TiW2O8 [P-3m1] / rev-vdW-DF2 / hole effective mass (harmonic mean over directions) 3.830 m0
Li₂TeCl₆ [P3̄1m] / DSH / theoretical bandgap 4.51 eV
Y2SeO6 [I-42m], on the lattice of Y2SO6 / PBEsol / average electron effective mass 0.73 m0
Ga₄Cu₂S₆IBr [P1], pressure: 1.5 GPa / CHGNet 0.3.0 (machine-learned potential) / atomic volume 21.9 A^3/atom
NaHg2GaSe3S [Cm], on the lattice of AgHg2GaSe3S / evGW0@r²SCAN / theoretical bandgap 1.42 eV
AlPd₃Mn₂ [P4mm], ferromagnetic order / r2SCAN (remark: doubtful: it includes the strain energy of another functional's geometry) / E_f -0.49 eV per atom
CoPd₂Ni [I4/mmm] / r2SCAN (remark: doubtful: it relaxed to a cell whose proportions differ from the given one's by over 8%) / polycrystalline Poisson's ratio ν (Hill average) 0.341 / isotropic aggregate VP 5.086 km s⁻¹ / transverse sound velocity vt of the polycrystalline aggregate 2.498 km s⁻¹ / Debye temperature from elastic wave velocities 353.7 K
V₄Ti₃Nb₂ [P3̄m1], biaxially strained by +2% in the (0001) plane / r2SCAN / theoretical bandgap 0.00 eV
C₄O₂S₄ [P2₁/c], pressure: 1.5 GPa / LDA / hole effective mass (harmonic mean over directions) 2.882 m0
GaZnNi₄Hf₂ [P312] / PBEsol / E_f -0.54 eV per atom
InB₂N₃ [P6₃/m], pressure: 1 GPa / rVV10 / average electron effective mass 0.30 m0
Pb₂NbS₅Se [P3m1] / HSE06 / N(E) within ~0.2 eV of EF 0.209 states/eV per atom
Cu₂CeLaSi₂ [P3̄m1] / SevenNet-0 (machine-learned potential) / bulk modulus B 84 GPa
In2CoNiSn2 [R3m], +1.6% biaxial strain in the (11-20) plane, other dimensions held / r2SCAN / mean nearest-neighbor separation 2.679 angstrom / shortest Ni–neighbor distance in the first coordination shell 2.691 angstrom / longest center-to-vertex distance in the Ni coordination polyhedron 2.737 angstrom
In₆Mg₂N [Fm3̄m] / PET-MAD-S 1.6 (machine-learned potential) / elastic constant C11 27.77 GPa / elastic constant C12 49.43 GPa / elastic constant C44 -3.44 GPa
Co₄NbTa [P3̄m1] / AM05 (remark: doubtful) / atomic volume 12.2 A^3/atom
TaCo₂N₃ [C2/m] / HSE06 / theoretical bandgap 0.00 eV
Ni₅Ir [P6̄2m], pressure: 16 GPa / vdW-DF-cx / N(E) within ~0.2 eV of EF 1.735 states/eV per atom / spin polarization ratio near the Fermi energy -35.46 % / largest local spin magnetic moment μ_spin 0.594 μB
SnCdK₂ [Cmcm] / HSE06 / theoretical bandgap 0.35 eV
Ca2CrO3Cl [P4/nmm] / LDA / net magnetization 0.43 μB per atom
SrSiNbVO8 [P3] / mBEEF / average electron effective mass 4.63 m0
Li2MgBr4 [Cmmm] / GLLB-SC / theoretical direct band gap 7.944 eV
LiSb3O4Br2 [Amm2] / HSE06 / theoretical bandgap 2.55 eV
Mg2GeO4 [P-3m1] / PBEsol / atomic volume 11.0 A^3/atom; vs observed: Mg2GeO4 (Fd-3m): volume = 10.01 Å³/atom (diffraction)
Cu₄KRbCl₄I₂ [Pm] / PET-MAD-S 1.6 (machine-learned potential) / E_f -1.08 eV per atom
B2 RuTi [Pm3̄m], under uniaxial strain of -1.5% in the [111] direction / HSEsol / atomic volume 13.8 A^3/atom; vs observed: unstrained RuTi (Pm-3m): volume = 14.47 Å³/atom (diffraction)
FeGa6Ge2 [P-62m], on the lattice of FeAl6Ge2 / r2SCAN / bulk modulus B 103 GPa
chalcopyrite CuAlS2 [I-42d] / DD-PBE0 / theoretical bandgap 3.03 eV; vs observed: band gap = 3.49 eV (chalcopyrite, direct)
Ge2SeTe, sheet / PBEsol (remark: doubtful) / IP 4.13 eV
HfSn2PtS8 [C2/m] / PET-OMAD-S (machine-learned potential) / Voigt–Reuss–Hill shear modulus 24.27 GPa / E_VRH 59.91 GPa / polycrystalline Poisson's ratio ν (Hill average) 0.234 / isotropic aggregate VP 3.580 km s⁻¹ / transverse sound velocity vt of the polycrystalline aggregate 2.109 km s⁻¹ / Debye temperature from elastic wave velocities 248.3 K
LuSc5Se4Te4 [P-1] / r2SCAN / E_f -1.71 eV per atom
Cu₂TlRbH₄ [F4̄3m] / r²SCAN0 / atomic volume 14.1 A^3/atom